Computed values

trigonal Ga2S3 (P-3m1, No. 164) by PBE+D3(BJ) => elastic constant C44 8.63 GPa
tetragonal Sr3RbAsSe2 (P4/mmm, No. 123) by PET-OMat-S (machine-learned potential) => elastic constant C44 11.20 GPa, Poisson's ratio (Hill average) 0.268, longitudinal speed of sound in a polycrystal 3.635 km/s, transverse speed of sound in a polycrystal 2.045 km/s, elastic Debye temperature 202.1 K
trigonal Al2CuIr (P3m1, No. 156) by SevenNet-0 (machine-learned potential) => elastic constant C44 40.76 GPa, Poisson's ratio (Hill average) 0.368, longitudinal speed of sound in a polycrystal 4.280 km/s, transverse speed of sound in a polycrystal 1.956 km/s, elastic Debye temperature 269.7 K
hexagonal Mg2Ge3O8 (P6_3mc, No. 186) by rigid-ion Morse (force field) => elastic constant C44 36.37 GPa, Poisson's ratio (Hill average) 0.323, longitudinal speed of sound in a polycrystal 7.308 km/s, transverse speed of sound in a polycrystal 3.740 km/s, elastic Debye temperature 570.5 K
rhombohedral ordered LiTa0.5Nb0.5O3 (R-3, No. 148) by MACE-MPA-0 (machine-learned potential) => elastic constant C44 105.4 GPa, Poisson's ratio (Hill average) 0.224, longitudinal speed of sound in a polycrystal 6.817 km/s, transverse speed of sound in a polycrystal 4.063 km/s, elastic Debye temperature 601.7 K
rhombohedral ordered Si0.3Ge0.7 (R3m, No. 160) by GFN1-xTB (tight binding) => elastic constant C44 32.83 GPa, Poisson's ratio (Hill average) 0.289, Vickers hardness (empirical estimate) 5.410 GPa, longitudinal speed of sound in a polycrystal 5.387 km/s, transverse speed of sound in a polycrystal 2.932 km/s, elastic Debye temperature 339.4 K
rhombohedral PbSn2Si (R3m, No. 160) by PET-OMat-S (machine-learned potential) => elastic constant C44 17.52 GPa, Poisson's ratio (Hill average) 0.269, longitudinal speed of sound in a polycrystal 3.335 km/s, transverse speed of sound in a polycrystal 1.875 km/s, elastic Debye temperature 191.8 K
trigonal ScInCu2O4 (P-3m1, No. 164) by MACE-MPA-0 (machine-learned potential) => elastic constant C44 15.24 GPa, Poisson's ratio (Hill average) 0.366, longitudinal speed of sound in a polycrystal 5.684 km/s, transverse speed of sound in a polycrystal 2.611 km/s, elastic Debye temperature 365.8 K
Al3PAs2 (P63mc) by GFN1-xTB (tight binding) => elastic constant C44 24.91 GPa
rhombohedral TiIn2MgS6 (R3, No. 146) by PET-OMat-S (machine-learned potential) => elastic constant C44 20.05 GPa
tetragonal Cd5OSe4 (I4/mmm, No. 139) by MACE-MPA-0 (machine-learned potential) => elastic constant C44 22.77 GPa
rocksalt YS by DFT-PBEsol => elastic constant C44 25.01 GPa, Poisson's ratio (Hill average) 0.294, longitudinal speed of sound in a polycrystal 5.871 km/s, transverse speed of sound in a polycrystal 3.171 km/s, elastic Debye temperature 386.1 K [measured: C44 = 30 GPa, Poisson's ratio = 0.284 (single crystal, isotropic average of ultrasonic single-crystal elastic constants), longitudinal speed of sound = 5.794 km/s (single crystal, isotropic average of ultrasonic single-crystal elastic constants), transverse speed of sound = 3.181 km/s (single crystal, isotropic average of ultrasonic single-crystal elastic constants), Debye temperature = 387 K (NaCl structure, from elastic constants, from measured elastic constants)]
rhombohedral ordered In0.8Al0.2As0.2Sb0.8 (R-3m, No. 166) by PET-OMAD-S (machine-learned potential) => elastic constant C44 34.31 GPa, Poisson's ratio (Hill average) 0.347, longitudinal speed of sound in a polycrystal 3.435 km/s, transverse speed of sound in a polycrystal 1.661 km/s, elastic Debye temperature 188.8 K
trigonal ordered Sc0.5In0.5N (P3m1, No. 156) by MACE-MPA-0 (machine-learned potential) => elastic constant C44 54.49 GPa, Poisson's ratio (Hill average) 0.329, longitudinal speed of sound in a polycrystal 5.843 km/s, transverse speed of sound in a polycrystal 2.949 km/s, elastic Debye temperature 398.1 K
L10 PtPd (P4/mmm, No. 123) by PET-OMat-S (machine-learned potential) => elastic constant C44 64.18 GPa, Poisson's ratio (Hill average) 0.398, longitudinal speed of sound in a polycrystal 4.029 km/s, transverse speed of sound in a polycrystal 1.661 km/s, elastic Debye temperature 225.1 K
tetragonal Lu2CuNaO4 (I-4m2, No. 119) by DFT-PBEsol => elastic constant C44 56.08 GPa
trigonal InAuNi2Sb (P3m1, No. 156) by MACE-MPA-0 (machine-learned potential) => elastic constant C44 37.45 GPa, Poisson's ratio (Hill average) 0.337, longitudinal speed of sound in a polycrystal 3.877 km/s, transverse speed of sound in a polycrystal 1.923 km/s, elastic Debye temperature 247.6 K
trigonal Ta2Mg4Se9 (P-3c1, No. 165) by MACE-MPA-0 (machine-learned potential) => elastic constant C44 9.94 GPa, Poisson's ratio (Hill average) 0.361, longitudinal speed of sound in a polycrystal 3.599 km/s, transverse speed of sound in a polycrystal 1.678 km/s, elastic Debye temperature 195.7 K
trigonal VCuS2 (P-3m1, No. 164) by MACE-MPA-0 (machine-learned potential) (remark: not the ground state) => elastic constant C44 22.88 GPa, Poisson's ratio (Hill average) 0.346, longitudinal speed of sound in a polycrystal 4.655 km/s, transverse speed of sound in a polycrystal 2.256 km/s, elastic Debye temperature 309.7 K
tetragonal ordered In0.5Al0.5BN2 (P-4m2, No. 115) by PET-OMat-S (machine-learned potential) => elastic constant C44 146.4 GPa, Poisson's ratio (Hill average) 0.250, longitudinal speed of sound in a polycrystal 9.018 km/s, transverse speed of sound in a polycrystal 5.207 km/s, elastic Debye temperature 822.1 K
rhombohedral Hg4Cd3S4Se3 (R3m, No. 160) by SevenNet-l3i5+D3(BJ) (machine-learned potential) => elastic constant C44 10.30 GPa
rhombohedral Hg3Ca2Si (R-3m, No. 166) by SevenNet-0 (machine-learned potential) => elastic constant C44 9.83 GPa
trigonal ordered Sc0.25Ga0.25Al0.5N (P3m1, No. 156) by PET-MAD-S 1.6 (machine-learned potential) => elastic constant C44 54.40 GPa, Poisson's ratio (Hill average) 0.310, longitudinal speed of sound in a polycrystal 8.437 km/s, transverse speed of sound in a polycrystal 4.427 km/s, elastic Debye temperature 650.8 K
rhombohedral SrSbSe3 (R-3, No. 148) by PET-OMAD-S+D3(BJ) (machine-learned potential) => elastic constant C44 3.33 GPa, Poisson's ratio (Hill average) 0.379